DFT results

1. HfTiFe2 [Cmcm]: r²SCAN average volume per atom 14.0 Å3/atom
2. HoMo6S8 [R-3]: r²SCAN average Ho Bader charge 2.02 e, average Mo Bader charge 0.98 e, average S Bader charge -0.99 e
3. γ-Cu3SbS3: r²SCAN average volume per atom 19.1 Å3/atom [measured: Cu3SbS3 (I-43m): volume = 19.51 Å³/atom (diffraction)]
4. CsLaCoO4 [#11]: r²SCAN+U shifted to the HSE06 gap n_∞ 1.90, electronic dielectric constant 3.62, real refractive index (589 nm) 1.98, optical birefringence (λ → ∞) 0.129, birefringence at 589 nm 0.156, Abbe number 14